DFT results

Formula  Space group  Case  Functional  Remark  Result  experiment
SrHfN2  P4/nmm  -  PBEsol  -  volume per atom 16.5 Å³/atom  -
RuRhInSn  F-43m  -  r²SCAN  -  mean density of states in a window of roughly ±0.2 eV centred on E_F 0.511 states/eV per atom; average electron speed at the Fermi level 3.748 10⁵ m/s  -
NiGe (nickel monogermanide)  P2_13  -  PBEsol  doubtful  resistivity ρ at 300 K 50.0 uOhm cm  NiGe (Pnma): resistivity 13.5 μΩ cm (film, 73 nm, 295 K)
Sr3Mg3N2Sb2  Fmmm  -  HSE06  -  volume per atom 22.1 Å³/atom  -
La2Ni3Ge  R-3m  -  r²SCAN  -  min. optical phonon freq. at Γ (imag. as negative) 65.99 cm-1  -
TlGaAlP3  P3m1  on the lattice of InGaAlP3  HSE06  -  calculated minimum direct band gap 1.449 eV  -
RbKAlF5  Pmmm  -  AM05  -  calculated energy band gap 6.61 eV  -
Hg2ZnSeTe2  I-4m2  -  PBEsol  -  min. optical phonon freq. at Γ (imag. as negative) 23.62 cm-1  -
Y2AgSn  P4/mmm  -  PET-OMAD-S (machine-learned potential)  -  stiffness matrix element C44 40.38 GPa; Hill-averaged Poisson ratio 0.323; longitudinal wave speed c_L in a polycrystal 3.760 km/s; transverse acoustic velocity v_T in polycrystalline form 1.922 km/s; Θ_D (elastic) 221.4 K  -
NaLi3Be2S4  Cm  at a pressure of 2 GPa  PET-OMAD-S (machine-learned potential)  -  volume per atom 14.8 Å³/atom  -
FeB4  Pnnm  -  SOGGA  -  mean density of states in a window of roughly ±0.4 eV centred on E_F 0.349 states/eV per atom  -
LiScAlBiO6  R3  -3% uniaxial deformation along [1-100]  r²SCAN  without LO-TO splitting  top zone-centre optical mode 697 cm-1  -